First-principles data

[DFT-LDA] AlBN2 (space group Cm): formation energy = -1.4 eV/atom
[PET-OMat-S (machine-learned potential)] WCo7 (space group Pmm2), +0.5% biaxial strain in the (100) plane: volume = 11 Å³/atom
[B3LYP] argutite (GeO2): theoretical band gap = 3.7 eV; vs expt.: band gap = 4.68 eV (rutile, 10 K, optical absorption)
[GGA-PBEsol] ordered Hf0.25Ti0.75O2 (space group C222), pressurized to 12 GPa: mean electron effective mass = 0.57 m_e
[MACE-MPA-0 (machine-learned potential)] NaBiTi2O6 (space group C2/m): volume = 16 Å³/atom
[LAK] ilmenite-type NaBiO3 (remark: doubtful: it includes the strain energy of another functional's geometry): energy relative to the R-3c structure = -46.40 meV/atom
[GGA-PBE] HfWCSi (space group R3m), +2% uniaxial strain parallel to [1-100]: theoretical band gap = 0.0 eV
[SCAN] HfTi2MoN4 (space group P3m1), pressurized to 4.5 GPa: density of states within about 0.2 eV of the Fermi level = 0.533 states/eV per atom
[MACE-MPA-0 (machine-learned potential)] MnFeNi6 (space group Fm-3m), (001) in-plane biaxial strain of -2.25%: energy relative to the unstrained cell = 11.91 meV/atom, mean in-plane stress, positive in tension = -7.903 GPa
[PET-OMat-S (machine-learned potential)] PbMgSSe (space group Pmm2) (remark: without LO-TO splitting): highest zone-center phonon frequency = 315 cm-1
[MACE-MPA-0+D3(BJ) (machine-learned potential)] ZnO (space group F-43m): volume = 12 Å³/atom; vs expt.: ZnO (P63mc): volume = 11.90 Å³/atom (293 K, diffraction)
[GGA-PBE] ordered In0.4Ga0.6P0.8As0.2 (space group Imm2), (010) in-plane biaxial strain of +1.6%: volume = 24 Å³/atom